How well do first-principles methods describe C2H8N2S2Zn2 (Pbca)?

Volume: calculated: r²SCAN+rVV10 10.39 Å³/atom | measured: 10.70 Å³/atom (295 K, diffraction)